crystal & symmetry & system & theory & theoretical E_gap [eV] & lab value \\
\hline
CsGaSe3 & P21/c & - & DFT (LDA) & 1.51 & band gap = 2.17 eV (monoclinic, one-dimensional chains with diselenide units, powder, UV/vis diffuse reflectance) \\
Sr₂Li₂CTe(100) surface & Pmn2₁, orthorhombic & 8.2 Å thick film & HSE06@PBE & 0.65 & - \\
wurtzite SiGe & P63mc & - & HSE06@PBE & 0.97 & Si0.5Ge0.5 (alloy, amorphous): optical gap = 1.45 eV (film, hydrogenated a-Si,Ge:H, about 50 at.% Ge, glow discharge, Tauc plot) \\
monoclinic indium germanate(110) surface & - & 15.7 Å thick film & PBE0@PBE & 4.12 & bulk In2Ge2O7 (C2/m): band gap = 4.43 eV \\
GaScO3 & R32 & - & HSEsol & 5.60 & - \\
CoNi4Al3Si2 & Amm2 & - & BLYP & 0.00 & - \\
hcp aluminum(101̄0) surface & - & 7.4 Å thick film & MS2 & 0.00 & bulk Al (Fm-3m): band gap = 0 eV (a metal, no gap) \\
alpha-cristobalite SiO2 & P41212 & (001) surface, 7.1 Å film & r2SCAN+D4 & 4.11 & bulk SiO2 (amorphous): band gap = 8.9 eV (approximate) \\
tetragonal zircon bismuth vanadate(110) surface & - & 10.5 Å thick film & PBE+U & 2.61 & - \\
RuTiBa₂O₆ & P4/mmm, tetragonal & - & DFT (LDA) & 0.00 & - \\
SnNiAu & - & (001)-oriented slab, thickness ~12 Å, In replacing the outermost Sn atoms & r2SCAN+rVV10 & 0.00 & - \\
SnSi₃GeC₃ & Cm, monoclinic & - & DFT-PBEsol & 0.00 & - \\
CoRhV₂Ge₂(100) surface & Pmn2₁, orthorhombic & 7.4 Å thick film & vdW-DF-cx & 0.00 & - \\
Mo₂WC₃(112̄0) surface & P6̄m2, hexagonal & 8.6 Å thick film & DFT (LDA) & 0.00 & - \\
lanthanum niobate(001) surface & I4₁/a, tetragonal & 11.5 Å thick film & DFT-PBE & 3.91 & LaNbO4 (C2/c): optical gap = 4.35 eV (from a fit that allows for excitons, at an unstated temperature, by diffuse reflectance, on a powder) \\
SnS & Pnma & (110) surface, 5.6 Å film & HSE06@PBE & 1.33 & bulk SnS (orthorhombic, Pnma): band gap = 1.08 eV (single crystal, 300 K, indirect, optical absorption) \\